First-principles data

[HSE06] BiCaSe3 in C2/m: density = 5.121 g/cm³, mean distance to the nearest neighbour = 2.710 Å, lattice constant a = 14.99 Å, lattice constant b = 5.584 Å, lattice constant c = 8.271 Å, β of the conventional cell = 114.5 °
[r2SCAN] Mo2Nb in Cmcm, at 2 GPa: volume = 16.2 Å³/atom
[SCAN] HgSnCs2Br6 in R-3 (remark: doubtful: it includes the strain energy of another functional's geometry): formation energy = -1.35 eV/atom
[r2SCAN] CuGdOSe in P4/nmm, +0.75% uniaxial strain along [100]: volume = 16.7 Å³/atom
[MACE-MPA-0 (machine-learned potential)] Ba4AsP in P4/mmm: shear modulus (Hill average) = 8.62 GPa, Young's modulus (Hill average) = 23.43 GPa, elastic constant C11 = 40.13 GPa, elastic constant C12 = 27.58 GPa, elastic constant C13 = 16.20 GPa, elastic constant C33 = 50.39 GPa
[MACE-MPA-0+D3(BJ) (machine-learned potential)] PbAsO2I in Cmcm: formation energy = -1.22 eV/atom
[MS2] Ni2In-type barium fluoride: computed smallest direct gap = 6.394 eV; vs measured: BaF2 (Fm-3m): smallest direct gap 11.0 eV (far-UV reflectance)
[rev-vdW-DF2] Pt2CaBaN2 in P-4m2: density of states within about 0.2 eV of the Fermi level = 0.299 states/eV per atom
[PET-OMAD-S (machine-learned potential)] AlNiPtCo2Si in I212121, -1.5% biaxial strain in the (100) plane, other dimensions held: energy relative to the unstrained cell = 7.796 meV/atom, mean in-plane stress, positive in tension = -6.514 GPa
[r2SCAN0] AlGa4N5 in Imm2: computed smallest direct gap = 4.413 eV; vs measured: Al0.2Ga0.8N (alloy, P63mc): optical gap 3.88 eV (film, 298 K, n-type, on sapphire, transmission cut-off near 320 nm, optical transmission)
[r2SCAN] Zn4CaS4Se in R3m: hole mass (harmonic mean over directions) = 0.476 m_e
[HSE06+D3(BJ)] Sn3HfS3Se5 in P3m1, +1.5% uniaxial strain along [11-20]: computed smallest direct gap = 1.494 eV, energy relative to the unstrained cell = 1.905 meV/atom, uniaxial stress, positive in tension = 1.706 GPa
[r2SCAN] Pt6Co2FeHf3 in C2/m: mean distance from Co to its 12 nearest neighbours = 2.778 Å, mean distance from Fe to its 12 nearest neighbours = 2.787 Å
[r2SCAN-L] AlAuTi in I4mm: density of states within about 0.2 eV of the Fermi level = 0.514 states/eV per atom, mean Fermi velocity = 4.148 10⁵ m/s
[r2SCAN] nadorite (PbSbO2Cl): density = 6.934 g/cm³, mean distance to the nearest neighbour = 2.394 Å, lattice constant a = 5.632 Å, lattice constant b = 12.36 Å, lattice constant c = 5.457 Å, mean distance from Cl to its 16 nearest neighbours = 3.508 Å; vs measured: density 7.05 g/cm³ (nadorite, single crystal, X-ray density), a = 5.603, b = 12.245, c = 5.448 Å (on the paper's own axes)
[HSE12s] CaF2-type nickel disilicide: density of states within about 0.2 eV of the Fermi level = 0.244 states/eV per atom, mean Fermi velocity = 7.697 10⁵ m/s
[HSE06] 2H-silicon carbide, started as wurtzite: computed smallest direct gap = 5.087 eV; vs measured: SiC (3C, F-43m): smallest direct gap 6.0 eV (298 K)
[HSE06] ZrNb2Si6 in C222: density of states within about 0.2 eV of the Fermi level = 0.182 states/eV per atom
[PBEsol] SnPb4S4Se in R-3m, +2% biaxial strain in the (0001) plane, other dimensions held: lowest optical phonon at the zone centre (negative if imaginary) = -38.39 cm⁻¹
[HSE06] B2NAs in I-42d, on the lattice of B2NP: computed smallest direct gap = 3.143 eV
[r2SCAN] NaSnCl3 in R3c: static dielectric constant = 6.9
[r2SCAN] AuGeAs2 in C2/m, at 20 GPa: volume = 16.9 Å³/atom
[r2SCAN] Ga6P3As2Sb in P3m1: lattice constant a = 3.971 Å, lattice constant c = 19.70 Å, density = 4.833 g/cm³, mean distance to the nearest neighbour = 2.409 Å
[r2SCAN] Cr2Mo3VW2 in I4mm: density = 11.70 g/cm³, mean distance to the nearest neighbour = 2.631 Å, lattice constant a = 4.334 Å, lattice constant c = 12.25 Å, mean distance from Mo to its 8 nearest neighbours = 2.671 Å, mean distance from V to its 8 nearest neighbours = 2.642 Å